Benchmark for Ni3In2S2 (R-3m)

Lattice constant a
- calculated, DFT-PBE: 5.433 Å
- calculated, DFT-PBEsol: 5.319 Å
- expt.: 5.37 Å (shandite, 300 K, hexagonal setting, X-ray diffraction)
- expt.: 5.365 Å (powder XRD)

Lattice constant c
- calculated, DFT-PBEsol: 13.39 Å
- calculated, DFT-PBE: 13.64 Å
- expt.: 13.541 Å (powder XRD)
- expt.: 13.563 Å (293 K, X-ray diffraction)
- expt.: 13.53 Å (shandite, 300 K, hexagonal setting, X-ray diffraction)
- expt.: 13.564 Å (shandite, rhombohedral, 300 K, hexagonal setting, powder XRD)